First-principles data

BiSnAu₂ in P6̄m2, #187, ordered P6̄m2 structure with 50% unlike-atom pairs
functional: PET-OMat-S (machine-learned potential)
transverse speed of sound in a polycrystal: 0.943 km/s
elastic Debye temperature: 108.7 K

tetragonal IrTi, -1.6% axial strain in the [110] direction
functional: SevenNet-0 (machine-learned potential)
volume: 15.1 Å³/atom
experimental value: unstrained IrTi (P4/mmm): volume = 15.21 Å³/atom (diffraction)

LiNi₅P in P4/mmm, #123, +4.5% axial strain in the [110] direction
functional: LDA+SOC
calculated band gap: 0.00 eV

ordered Mg₀.₅Zn₀.₅Se in P6̄m2, #187, +3% axial strain in the [0001] direction
functional: GGA-PBEsol
volume: 23.6 Å³/atom

ZnMgCaSi₂ in I4̄m2, #119, cell parameters taken from CaAgZnSi₂
functional: r2SCAN meta-GGA
elastic constant C33: 166.4 GPa
elastic constant C44: 50.10 GPa
Poisson's ratio (Hill average): 0.265
longitudinal speed of sound in a polycrystal: 6.549 km/s
transverse speed of sound in a polycrystal: 3.705 km/s
elastic Debye temperature: 464.7 K

SbInF₆ in R3̄, #148, -2.25% biaxial strain in (0001), no Poisson relaxation
functional: HSE06 hybrid DFT
remark: doubtful: it relaxed to a cell whose proportions differ from the given one's by over 8%
calculated band gap: 4.30 eV

ScYGe₂O₇ in C2, #5
functional: MS1
mean electron mass: 0.48 m_e

CsTiSe2 in C2/c
functional: r2SCAN meta-GGA
remark: doubtful
hole mass (harmonic mean over directions): 3.999 m_e

SnNaScS₄ in Imma, #74
functional: r2SCAN meta-GGA
hole mass (harmonic mean over directions): 1.072 m_e

L12 uranium trialuminide, +0.75% axial strain in the [001] direction
functional: PBEsol+SOC
remark: not the ground state
density of states within about 0.2 eV of the Fermi level: 1.612 states/eV per atom
largest spin moment on one atom: 1.475 μB
largest orbital moment on one atom, in size: 1.563 μB

Hf2ZrGeO8 in I-42m
functional: HSE06 hybrid DFT
calculated band gap: 6.06 eV

PbSi₃CGe₃ in P3m1, #156
functional: SCAN+rVV10
energy of formation: 0.33 eV/atom

In₄NP₃ in P3m1, #156
functional: r2SCAN meta-GGA
lattice constant a: 4.020 Å
lattice constant c: 13.19 Å
density: 5.093 g/cm³
mean distance to the nearest neighbour: 2.406 Å

Gd₂B₃C₂ in Cmmm, #65, +0.75% axial strain in the [001] direction
functional: GGA-PBEsol
lattice constant a: 3.373 Å
lattice constant b: 13.64 Å
lattice constant c: 3.693 Å
density: 7.250 g/cm³
mean distance to the nearest neighbour: 1.778 Å
shortest distance from C to its first shell of neighbours: 1.440 Å

lithium antimonate in R3̄c, #167
functional: r2SCAN meta-GGA
elastic constant C33: 283.6 GPa
elastic constant C44: 128.6 GPa
Poisson's ratio (Hill average): 0.227
longitudinal speed of sound in a polycrystal: 7.448 km/s
transverse speed of sound in a polycrystal: 4.425 km/s
elastic Debye temperature: 669.3 K

CoPdNi₆ in P4/mmm, #123
functional: GGA-PBEsol
volume: 11.0 Å³/atom

δ-Ni₃Nb, -1% axial strain in the [100] direction
functional: r2SCAN meta-GGA
calculated band gap: 0.00 eV

C₂₂H₂₄S₂ in P1̄, #2, under 2 GPa
functional: SCC-DFTB+LJ (tight binding)
calculated band gap: 2.75 eV

Rh₃RuZr₂Hf₂ in Pm, #6, ordered Amm2 structure with 20% unlike-atom pairs
functional: GGA-PBEsol
volume: 17.4 Å³/atom

BiGaIn₆ in P4/mmm, #123, +3% biaxial strain in (100), no Poisson relaxation
functional: GGA-PBEsol
density of states within about 0.2 eV of the Fermi level: 0.473 states/eV per atom
mean in-plane stress, positive in tension: 2.444 GPa

vacancy-ordered double perovskite Rb₂SeBr₆ in Fm3̄m, #225, under 4 GPa
functional: GGA-PBEsol
remark: doubtful
hole mass (harmonic mean over directions): 0.764 m_e

HfTiRhAu3 in P4mm
functional: r²SCAN-L
density of states within about 0.2 eV of the Fermi level: 0.733 states/eV per atom

KCdCoF6 in Imma
functional: r2SCAN meta-GGA
largest spin moment on one atom: 3.210 μB

Sn₅Ag₃ in Pmmm, #47
functional: PET-MAD-S 1.6 (machine-learned potential)
lowest optical phonon at the zone centre (negative if imaginary): -36.09 cm⁻¹

Sc₂SbS in R3̄m, #166
functional: r2SCAN meta-GGA
elastic constant C13: 60.92 GPa
elastic constant C33: 143.5 GPa
elastic constant C44: 69.91 GPa
Poisson's ratio (Hill average): 0.238
longitudinal speed of sound in a polycrystal: 5.702 km/s
transverse speed of sound in a polycrystal: 3.345 km/s

In4AlAs2Sb3 in Imm2
functional: B1WC
calculated band gap: 0.43 eV

Hf3TiPt6 in Amm2, -0.5% biaxial strain in the (001) plane
functional: PET-OMat-S (machine-learned potential)
volume: 17.3 Å³/atom

ordered ReS₀.₄Se₀.₈Te₀.₈ in P3m1, #156
functional: r²SCAN+rVV10
density of states within about 0.4 eV of the Fermi level: 0.738 states/eV per atom

Cd₆SSe₄Te in P3m1, #156
functional: r2SCAN meta-GGA
volume: 23.4 Å³/atom

carbon disulfide in P4₂/mnm, #136, under 2 GPa
functional: rVV10
remark: doubtful
hole mass (harmonic mean over directions): 0.748 m_e

TaNi6Si in P4/mmm, on the lattice of TaNi6Ga
functional: r2SCAN meta-GGA
density of states within about 0.2 eV of the Fermi level: 0.511 states/eV per atom

arsenic trioxide in R3m, #160
functional: RPA@r²SCAN
energy of formation: -1.29 eV/atom
experimental value: As2O3 (P21/c): formation enthalpy = -654.7 kJ/mol (298.15 K, critical compilation of thermochemical measurements)